Computed values

Within r2SCAN meta-GGA, ordered Hf<sub>0.5</sub>Ti<sub>0.5</sub>PdW [Imm2] (+0.75% axial strain in the [010] direction) is found to have a cell length a of 5.043 Å, a unit-cell edge length b of 5.244 Å, a unit-cell parameter c of 7.752 Å, a volumetric mass density of 13.07 g/cm3, a mean distance to the closest neighbouring atom of 2.688 Å and a minimum first-shell coordination distance d<sub>min</sub> of Hf of 3.016 Å.
lead telluride (PbTe) [P6<sub>3</sub>/mmc] was studied in r2SCAN meta-GGA, where its cell length a equals 4.543 Å, its unit-cell parameter c equals 7.929 Å, its volumetric mass density equals 7.845 g/cm3, its mean distance to the closest neighbouring atom equals 3.288 Å and its average distance from Pb to its 6 nearest neighbors equals 3.288 Å. In experiments on PbTe (altaite, Fm-3m), the density is 8.16 g/cm³ (293 K).
Within r2SCAN meta-GGA, B<sub>2</sub>PSb [R3m] is found to have a cell length a of 3.474 Å, a unit-cell parameter c of 34.07 Å, a volumetric mass density of 4.878 g/cm3, a mean distance to the closest neighbouring atom of 2.052 Å, a minimum first-shell coordination distance d<sub>min</sub> of Sb of 2.174 Å and a distance from Sb to its farthest first-shell neighbor of 2.293 Å.
Within GGA-PBEsol, double perovskite CrSr<sub>2</sub>SbO<sub>6</sub> [C2/m] is found to have a cell length a of 9.606 Å, a unit-cell edge length b of 5.539 Å, a unit-cell parameter c of 5.602 Å, a volumetric mass density of 6.098 g/cm3, a mean distance to the closest neighbouring atom of 2.082 Å and an angle β between the conventional lattice vectors a and c of 125.6 deg. When it is measured, b = 5.578 Å (295 K, X-ray and neutron powder diffraction, on the paper's own axes).